L21 Ag2DyIn by r²SCAN → atomic volume 20.8 Å^3/atom; vs measured: volume 20.62 Å³/atom (diffraction)
Cl2O3Ti2 (I2_13, no. 199) by r²SCAN → net magnetic moment μ 0.00 μB per atom
NaTaO3 (R-3) by r²SCAN → theoretical density 6.53 g/cm^3, energy relative to the most stable decomposition products 28 meV/atom, cohesive energy (E_coh) 6.38 eV/atom; vs measured: NaTaO3 (perovskite type, Pnma): density 7.119 g/cm³ (X-ray cell volume)
Ca2FeCo2Ge5 (Ibam) by r²SCAN → maximum atomic magnetic moment μ_max 2.63 Bohr magnetons, volume magnetization μ0M 0.17 T, absolute value of the spin polarization at EF 0.0 %, energy of the lowest non-ferromagnetic order relative to the ferromagnetic state 19 meV per magnetic atom
CaO5V2 (Pmmn, no. 59) by r²SCAN → maximum atomic magnetic moment μ_max 0.69 Bohr magnetons, volume magnetization μ0M 0.00 T, energy of the lowest non-ferromagnetic order relative to the ferromagnetic state -19 meV per magnetic atom
AsCa2La3Sb3 (P6_3/mcm, no. 193) by r²SCAN → maximum atomic magnetic moment μ_max 0.04 Bohr magnetons, volume magnetization μ0M 0.02 T, absolute value of the spin polarization at EF 40 %
Ba2Br2Cu3O4 (I4/mmm, no. 139) by r2SCAN+rVV10 → theoretical density 5.15 g/cm^3, energy relative to the most stable decomposition products 8 meV/atom, cohesive energy (E_coh) 4.52 eV/atom
BiGdIr (Pnma, no. 62) by r²SCAN (remark: the magnetic order is undecided) → maximum atomic magnetic moment μ_max 7.06 Bohr magnetons, volume magnetization μ0M 0.00 T, absolute value of the spin polarization at EF 0.0 %, energy of the lowest non-ferromagnetic order relative to the ferromagnetic state -1 meV per magnetic atom